{"formula": "NiPS3", "sg": "C2/m, no. 12", "case": "isolated sheet, 2 monolayers", "xc": "PBE+D3(BJ)", "remark": "not the ground state", "cleavage energy [J m-2]": 0.39}
{"formula": "Co2NiSi3V3", "sg": "P3m1, no. 156", "case": "Pd_Ni defect, on 1 of 4 sublattice sites", "xc": "MACE-MPA-0 (machine-learned potential)", "ΔE_sub [eV]": 0.36}
{"formula": "Be2ZnCdO4", "sg": "Pm", "case": "neutral Be vacancy (site 1 of 2), 32-atom cell", "xc": "DFT (PBEsol)", "net spin magnetization integrated over the cell [μ_B]": 2, "maximum local spin moment [μ_B]": 0.434}
{"formula": "GaN2Sc", "sg": "Pmc21, no. 26", "xc": "PET-MAD-S 1.6 (machine-learned potential)", "ΔEf [eV/atom]": -1.27}
{"formula": "AlAs3Ga5NP2", "sg": "Cm, no. 8", "xc": "GFN1-xTB (tight binding)", "atomic volume [Å³/atom]": 21.0}
{"formula": "CGe3Si3Sn", "sg": "Cm, no. 8", "xc": "GFN1-xTB (tight binding)", "remark": "doubtful: the cell and its end members may not have kept one structure", "alloy formation enthalpy from the Cm parent compounds SnSi3Ge4 and SnSi3C4 [meV per atom]": 86.41}
{"formula": "ReS4Se4W3", "sg": "R3m, no. 160", "xc": "MACE-MPA-0 (machine-learned potential)", "remark": "doubtful: it includes the strain energy of another functional's geometry", "ΔEf [eV/atom]": -0.54}
{"formula": "BiIn2Sb(010) surface", "sg": "P21/m, no. 11", "case": "7.2 Å thick film", "xc": "SevenNet-l3i5 (machine-learned potential)", "E_surf [J m-2]": 0.37}
{"formula": "Al2In3P5(11-20) surface", "sg": "R3m, no. 160", "case": "6.1 Å thick film", "xc": "DFT (PBEsol)", "E_surf [J m-2]": 0.80}
{"formula": "Ga6N5P", "sg": "P3m1", "xc": "PET-OMat-S (machine-learned potential)", "K0 [GPa]": 135}
{"formula": "O2Sn", "sg": "P3221, no. 154", "xc": "SevenNet-l3i5+D3(BJ) (machine-learned potential)", "atomic volume [Å³/atom]": 16.2, "expt.": "O2Sn (P42/mnm): volume 11.91 Å³/atom (diffraction)"}
{"formula": "S2Se3Ta2", "sg": "C2/m, no. 12", "xc": "DFT (LDA)", "electronic DOS in a window of about ±0.4 eV centered on the Fermi energy [states/eV per atom]": 0.317}
{"formula": "Si2Sn(11-20) surface", "sg": "P3m1, no. 156", "case": "slab thickness 4.1 Å, H-passivated", "xc": "r2SCAN+D3(BJ)", "remark": "doubtful: it includes the strain energy of another functional's geometry", "surface energy referenced to the bulk and molecular H2 [J m-2]": 0.261}
{"formula": "Al5GaSb6", "sg": "Pm, no. 6", "xc": "HSE06@PBE", "calculated maximum bandgap in the neighbourhood of the Fermi energy [eV]": 1.435, "calculated ε(lowest unoccupied) − ε(highest occupied) [eV]": 1.435}
{"formula": "Ge3N4", "sg": "I-43d, no. 220", "case": "neutral v_N defect, N-rich limit, 28-atom supercell", "xc": "DFT (PBEsol)", "defect formation enthalpy ΔHf [eV]": 2.73}
{"formula": "CoNiO3", "sg": "R3c, no. 161", "xc": "hybrid DFT (HSE06)", "magnetic moment per atom [μB/atom]": 0.20}
{"formula": "AlAs2GaInSb", "sg": "C2, no. 5", "xc": "DFT (PBEsol)", "atomic volume [Å³/atom]": 26.4}
{"formula": "Cd2Mg2SeTe3", "sg": "C2, no. 5", "case": "Sb_Te defect (site 1 of 2), 5.56% Sb-doped", "xc": "DFT (r2SCAN)", "net spin magnetization integrated over the cell [μ_B]": 1, "maximum local spin moment [μ_B]": 0.243}
{"formula": "Ge3Si4Sn", "sg": "P-43m, no. 215", "xc": "DFT (PBE)", "K0 [GPa]": 68}
{"formula": "Fe3Si(110) surface", "sg": "Fm-3m, no. 225", "case": "3.9 Å thick film", "xc": "MACE-MPA-0 (machine-learned potential)", "E_surf [J m-2]": 2.17}
{"formula": "Zr2SSe2Te", "sg": "Pm", "xc": "PBE+D3(BJ)", "remark": "doubtful", "electronic DOS in a window of about ±0.2 eV centered on the Fermi energy [states/eV per atom]": 0.143}
{"formula": "CdS", "sg": "I-4m2, no. 119", "case": "neutral v_Cd defect, 32-atom supercell at -0.5% equibiaxial strain parallel to (001), S-rich growth conditions", "xc": "SevenNet-0 (machine-learned potential)", "defect formation enthalpy ΔHf [eV]": 2.31}
{"formula": "Mg2O3Zn(010) surface", "sg": "Immm, no. 71", "case": "8.5 Å thick film", "xc": "PBE0@PBE", "EA [eV]": 2.03}
{"formula": "CuAuSn", "sg": "I4/mmm", "case": "(100) surface, 8.1 Å film", "xc": "DFT (PBEsol)", "remark": "doubtful: the k-mesh, or the interpolation on it, may be too coarse", "electronic DOS in a window of about ±0.2 eV centered on the Fermi energy [states/eV per atom]": 0.324}
{"formula": "S3Sr4Te", "sg": "Pm-3m, no. 221", "xc": "DFT (r2SCAN)", "K0 [GPa]": 46}
{"formula": "ClCs2PTi(11-20) surface", "sg": "P-6m2, no. 187", "case": "4.3 Å thick film", "xc": "DFT (PBEsol)", "mean nearest-neighbour distance [Å]": 2.922, "extent of the slab's atomic coordinates along the surface normal [Å]": 2.415, "smallest interatomic separation [Å]": 2.321}
{"formula": "Ge11Si", "sg": "P3m1, no. 156", "case": "neutral v_Ge defect (site 6 of 11), periodic cell with 48 atoms", "xc": "PBE0", "remark": "doubtful: the step to a band edge, which was taken from another method's bands, may not hold here", "calculated ε(lowest unoccupied) − ε(highest occupied) [eV]": 0.000}
{"formula": "O6ScY3", "sg": "R3, no. 146", "case": "Hf_Y defect (site 3 of 3), on 1 of 9 sublattice sites", "xc": "DFT (PBE)", "remark": "doubtful", "net spin magnetization integrated over the cell [μ_B]": 1}
{"formula": "BGaNSb", "sg": "R3m, no. 160", "case": "neutral H_i defect, periodic cell with 28 atoms", "xc": "rev-vdW-DF2", "max. displacement of host atoms [Å]": 0.570}
{"formula": "InSn", "sg": "C2/m", "case": "(010) surface, 5.1 Å film", "xc": "WC", "remark": "doubtful: it includes the strain energy of another functional's geometry", "E_surf [J m-2]": 0.49}
{"formula": "S4SnTi", "case": "(110)-cut slab, thickness ≈ 8 Å, indices referred to the ordered cell", "xc": "hybrid DFT (HSE06)", "EA [eV]": 5.19}
{"formula": "InSb2Se4Br", "sg": "C2/m", "xc": "PBE+D3(BJ)", "average layer-to-layer distance [Å]": 5.885}